First-principles data

CaCo4O8 (R-3m), +2% uniaxial strain along [0001] by DFT (PBEsol) → maximum atom-resolved spin moment 0.418 Bohr magnetons, E_strained − E_unstrained 1.422 meV/atom, longitudinal stress in uniaxial tension (+) or compression (−) 2.084 GPa
Fe3SrO4 (R-3c, #167) by DFT (r2SCAN) → maximum atom-resolved spin moment 3.620 Bohr magnetons
CrGaS2Cl2, sheet, on the lattice of CrGaS2Br2 by hybrid DFT (HSE06) → maximum atom-resolved spin moment 2.995 Bohr magnetons
PdPtMn2 (Pmmm, #47), uniaxial strain ε = +1.2% along [100] by DFT (PBE) → maximum atom-resolved spin moment 3.781 Bohr magnetons [measured: unstrained PdPtMn2 (alloy, P4/mmm): ordered moment 4.09 μB (for Mn, 296 K, neutron powder diffraction)]
AgGeVO5 (C2/c, #15) by PBE+U → maximum atom-resolved spin moment 0.000 Bohr magnetons
NbMn3Ag2O8 (C2/m, #12) by PBE+U → maximum atom-resolved spin moment 3.990 Bohr magnetons
VN (I4/mmm, #139) by HSEsol → maximum atom-resolved spin moment 1.245 Bohr magnetons
BiFeRu2 (Fm-3m, #225) by DFT (PBE) → maximum atom-resolved spin moment 3.150 Bohr magnetons, direction-averaged ωp 3.780 eV, direction-averaged ρλ 15.29 10⁻¹⁶ Ω m², isotropic Poisson ratio (VRH) 0.344, polycrystalline longitudinal elastic wave velocity vl 4.535 km/s, polycrystalline transverse sound velocity 2.209 km/s
MoLiP2O8 (P21/c, #14), uniaxial strain ε = -1.5% along [100] by DFT-LDA → maximum atom-resolved spin moment 0.766 Bohr magnetons
Co3VPO8 (C2/m) by PBE+U → maximum atom-resolved spin moment 2.740 Bohr magnetons
V4SiSb2 (I4/mcm, #140) by DFT (PBE) → maximum atom-resolved spin moment 0.000 Bohr magnetons
TaCo3Na2O8 (P1, #1) by DFT (r2SCAN) → maximum atom-resolved spin moment 2.990 Bohr magnetons